| Crystal | Symmetry | System | Functional | Remark | Average volume per atom [A^3/atom] | observed |
|---|---|---|---|---|---|---|
| S1 Te1 Zn2 | R3m | (0001) in-plane biaxial strain of -1.6% | PET-OMAD-S (machine-learned potential) | - | 23.0 | - |
| rutile NbO2 | P42/mnm | - | GGA-PBE | - | 12.3 | NbO2 (I41/a): volume 11.68 Å³/atom (diffraction) |
| antifluorite K2Te | - | - | r2SCAN+D4 | - | 45.2 | volume 45.15 Å³/atom (diffraction) |
| S1 Se1 Zr1 | P3m1 | - | PBE+D3(BJ) | - | 23.1 | - |
| Cd2STe | R3m | at 0.5 GPa | Stillinger-Weber (force field) | - | 28.8 | - |
| h-BN | P63/mmc | - | r2SCAN+rVV10 | - | 8.8 | volume 9.04 Å³/atom (diffraction) |
| Hf1 Nb1 Se4 | P2/m | - | PBE+D3(BJ) | - | 22.2 | - |
| NiAu2O4 | I41/a | +0.5% biaxial strain in the (001) plane | MACE-MPA-0 (machine-learned potential) | doubtful: it relaxed to a cell whose proportions differ from the given one's by over 8% | 12.3 | - |